Calculated properties

Al3As2Sb [Pm] was studied in MACE-MPA-0+D3(BJ) (machine-learned potential), where its heat of formation equals -0.29 eV per atom. Within PBE+U, AuV3O8 [P21/m] is found to have a heat of formation of -1.98 eV per atom. Within MEAM (force field), intermetallic PdNi [R-3m] is found to have a ΔE (vs. C2/m phase) of 40.81 meV atom⁻¹. Within PET-OMat-S (machine-learned potential), TiV3Co4Si4 (titanium vanadium cobalt silicide) [Pm] (-0.8% uniaxial strain along [100]) is found to have an average volume per atom of 12.3 Å3/atom. Na2BiNbO6 (sodium bismuth niobium oxide) [R3] (on the lattice of Na2TaNbO6) was studied in PBEsol, where its frequency of the lowest Γ-point optical mode (negative values denote imaginary frequencies) equals 78.48 cm^-1, its average high-frequency dielectric constant equals 5.930 and its directionally averaged long-wavelength refractive index equals 2.435. Within PBE, BiRuLa2O6 [R3] (at 10 GPa) is found to have a ρ_calc of 8.236 g/cm3, an average distance from each atom to its closest neighbor of 2.125 angstrom, a min. La–1NN distance of 2.354 angstrom and a distance from lanthanum to the furthest atom in its first coordination sphere of 2.590 angstrom. Within HSE06@PBE, KLaSn2O6 (potassium lanthanum tin oxide) [P4/mmm] (+1.5% uniaxial strain along [001]) is found to have a calculated smallest direct gap of 3.567 eV. Within PBEsol, CuInOS [R3m] is found to have an average DOS within approximately ±0.2 eV of the Fermi level of 0.253 states/eV per atom and an average electron speed at the Fermi level of 3.540 10⁵ m/s. Within PBE, a nanosheet of Hf4P2Se3OCl2 (remark: doubtful) is found to have an electron affinity (EA) of 4.84 eV. MgSn3S4 [R-3m] was studied in PBE, where its average DOS within approximately ±0.2 eV of the Fermi level equals 0.023 states/eV per atom. Within PET-OMat-S (machine-learned potential), ordered ZnS0.5Se0.5 [P3m1] (-4.5% biaxial strain in the (0001) plane) is found to have an average volume per atom of 20.5 Å3/atom. ordered AlP0.75As0.25 [Amm2] was studied in PET-OMat-S (machine-learned potential), where its heat of formation equals -0.59 eV per atom. HfZr4O10 [I4/m] (+1.5% biaxial strain in the (100) plane) was studied in HSE06, where its calculated energy band gap equals 4.76 eV. intermetallic NiCuAl3 [P3m1] was studied in PBEsol, where its average volume per atom equals 14.0 Å3/atom. Sr3Pb3Nb4S16 (strontium lead niobium sulfide) [C2/m] (on the lattice of Ba3Pb3Nb4S16) was studied in HSE06@PBE, where its calculated energy band gap equals 2.63 eV. BiPSe4 [Cmcm] was studied in r2SCAN, where its heat of formation equals -0.13 eV per atom. Within WC, intermetallic RuNiPtAl2 [I4mm] is found to have an average DOS within approximately ±0.2 eV of the Fermi level of 1.153 states/eV per atom. Fe2Sb (iron antimonide) [P4/nmm] was studied in r2SCAN, where its average DOS within approximately ±0.2 eV of the Fermi level equals 0.454 states/eV per atom, its spin polarization near E_F equals -23.69 % and its max. atomic spin moment m_s equals 2.853 Bohr magnetons. W3ReS8 (tungsten rhenium sulfide) [P-6m2] was studied in WC (remark: doubtful: it includes the strain energy of another functional's geometry), where its heat of formation equals -0.82 eV per atom. Within r2SCAN, ordered W0.25Mo0.75 [C2/m] (-1% biaxial strain in the (010) plane) is found to have an average DOS within approximately ±0.2 eV of the Fermi level of 0.519 states/eV per atom, an energy relative to the unstrained structure of 5.066 meV atom⁻¹ and an average in-plane normal stress (+ tensile, − compressive) of -5.009 GPa. In experiments on SnS1.25Se0.75 (alloy, P-3m1), the optical gap is 1.71 eV (300 K, piezoreflectance). Within PBEsol, ordered SnS1.25Se0.75 [Cm] is found to have a calculated smallest direct gap of 0.576 eV. Within r²SCAN+D3(BJ), beta-Hg2MoO4 [P21/c] (+2.4% uniaxial strain along [001], other dimensions held) (remark: doubtful) is found to have a conduction-band effective mass of 1.02 m_e. TiPtIr2Si4 (titanium platinum iridium silicide) [Pm] was studied in PBEsol, where its heat of formation equals -0.69 eV per atom. Y3In2Al2GaN8 [Cm] (-1.2% uniaxial strain along [100]) was studied in PBEsol, where its conduction-band effective mass equals 0.47 m_e.